{"compound": "Rb3NaPbO4", "space_group": "P-1", "method": "r²SCAN", "first-step weight loss due to O2 release [%]": 2.9}
{"compound": "CsMg2AuBi2", "space_group": "I4/mmm", "method": "r2SCAN+rVV10", "volume [Å³ per atom]": 35}
{"compound": "Ag3PSe4", "space_group": "Pmn2_1, #31", "method": "HSE06", "calculated VBM–CBM gap [eV]": 1.4}
{"compound": "GdCu3S3", "space_group": "P-31m, #162", "method": "PBE", "total magnetic moment per atom [μB per atom]": 0.0}
{"compound": "Ta2Mo2BP", "space_group": "P-6", "method": "r²SCAN", "E_form [eV per atom]": -0.6}
{"compound": "MgFe(CO3)2", "space_group": "R-3", "method": "r2SCAN+U", "crystallographic density D_x [g cm⁻³]": 3.49, "measured": "MgFe(CO3)2 (pistomesite, R-3c): density 3.5 g/cm³"}
{"compound": "TiTa2Be2", "space_group": "P4/mbm, #127", "system": "without spin polarization", "method": "r²SCAN", "crystallographic density D_x [g cm⁻³]": 10.23, "crystal binding energy relative to isolated atoms [eV per atom]": 5.76, "DOS(E_F) [per eV per atom]": 1.13}
{"compound": "Ba2P2S6", "space_group": "P21/c", "method": "HSEsol", "calculated lowest direct bandgap [eV]": 4.18, "crystallographic density D_x [g cm⁻³]": 3.47, "energy above the lowest-energy combination of other phases [meV atom⁻¹]": -62, "measured": "band gap 4.3 eV (powder, 295 K, UV-vis diffuse reflectance)"}
{"compound": "ZnCo4Fe3O8", "space_group": "Pmm2", "method": "r²SCAN", "crystallographic density D_x [g cm⁻³]": 5.40, "energy above the lowest-energy combination of other phases [meV atom⁻¹]": 159, "crystal binding energy relative to isolated atoms [eV per atom]": 4.78}
{"compound": "CrO2F2", "space_group": "Fdd2, #43", "system": "compare: mixture", "method": "RPBE against the same mixture", "RPBE formation energy with respect to the mixture of competing phases [meV atom⁻¹]": -201}
{"compound": "FePd3", "space_group": "P63/mmc", "method": "r²SCAN", "volume [Å³ per atom]": 14}
{"compound": "CaSnGeO5", "space_group": "C2/c, #15", "method": "r²SCAN", "calculated lowest direct bandgap [eV]": 3.43}
{"compound": "KF·2H2O", "space_group": "P4mm", "method": "r2SCAN+rVV10", "E_form [eV per atom]": -1.5, "measured": "KF(H2O)2 (Pmc21): formation enthalpy -278.11 kcal/mol, or -1.5075 eV/atom (298 K)"}
{"compound": "NaCrTe2", "space_group": "Fd-3m", "method": "PBE", "total magnetic moment per atom [μB per atom]": 0.8, "measured": "NaCrTe2 (P-3m1): saturation moment per atom 0.65 μB (single crystal, in a saturating field, 2 K, SQUID magnetometry)"}
{"compound": "Li2AlCrO4", "space_group": "R-3m, #166", "method": "HSE06", "calculated lowest direct bandgap [eV]": 5.18, "crystallographic density D_x [g cm⁻³]": 3.91}
{"compound": "Mn2SnSe3S", "space_group": "Amm2, #38", "method": "r²SCAN", "total magnetic moment per atom [μB per atom]": 0.0}
{"compound": "Ti3Fe2RuGe3", "space_group": "Amm2, #38", "method": "r²SCAN", "crystallographic density D_x [g cm⁻³]": 7.42, "crystal binding energy relative to isolated atoms [eV per atom]": 5.15, "DOS(E_F) [per eV per atom]": 0.426}
{"compound": "ThCl4", "space_group": "I4_1/amd, #141", "system": "start: HSE06", "method": "derived from G0W0 from HSE06", "G₀W₀ quasiparticle gap opening relative to HSE06 [eV]": 1.71}
{"compound": "rhombohedral LaAlO3", "space_group": "R-3c", "method": "the RPA on the volume (on PBEsol's orbitals)", "RPA atomic volume [Å³ per atom]": 10.99, "measured": "volume 10.85 Å³/atom (diffraction)"}
{"compound": "MnGa2", "space_group": "P4/mmm, #123", "method": "r2SCAN+rVV10", "site magnetic moment (max.) [μ_B]": 2.64, "magnetization [T]": 0.00, "modulus of the electron spin polarization P(E_F) [%]": 0.0, "min(E_non-FM) − E_FM [meV per magnetic atom]": -27}
{"compound": "RbRh2Ge2", "space_group": "I4/mmm, #139", "method": "r²SCAN", "volume [Å³ per atom]": 23}
{"compound": "Fe3CoP2", "space_group": "Pmc21", "method": "PBE", "total magnetic moment per atom [μB per atom]": 0.6}
{"compound": "Li2MgTiO4", "space_group": "Pna2_1, #33", "method": "r²SCAN", "E_form [eV per atom]": -2.8}
{"compound": "LiMo2S4F", "space_group": "P3m1", "method": "r2SCAN+rVV10", "crystallographic density D_x [g cm⁻³]": 4.40, "energy above the lowest-energy combination of other phases [meV atom⁻¹]": 53, "crystal binding energy relative to isolated atoms [eV per atom]": 4.84}
{"compound": "LiAlS2", "space_group": "P41212", "method": "HSE06", "total magnetic moment per atom [μB per atom]": 0.0}
{"compound": "Ta3Ni4Bi2", "space_group": "I4/mmm, #139", "method": "r²SCAN", "volume [Å³ per atom]": 18}
{"compound": "Co6H", "space_group": "P-31m, #162", "method": "r²SCAN", "volume [Å³ per atom]": 9}
{"compound": "BaBiTeS2", "space_group": "Pm, #6", "method": "r2SCAN+rVV10", "E_form [eV per atom]": -1.1}
{"compound": "Eu2NBr", "space_group": "P-3m1", "method": "r²SCAN", "remark": "the magnetic order is undecided", "total magnetic moment per atom [μB per atom]": 3.5}
{"compound": "C54 TiSi2", "space_group": "Fddd", "method": "PBE", "calculated VBM–CBM gap [eV]": 0.0, "measured": "band gap 0 eV (face-centred orthorhombic, a metal, no gap)"}
{"compound": "ordered Na0.5Li0.5SrAs", "space_group": "Ibam, #72", "method": "r²SCAN", "total magnetic moment per atom [μB per atom]": 0.0}
{"compound": "B2 SnTe", "method": "HSEsol", "crystallographic density D_x [g cm⁻³]": 7.55, "energy above the lowest-energy combination of other phases [meV atom⁻¹]": 262, "measured": "SnTe (Fm-3m): density 6.45 g/cm³ (298 K)"}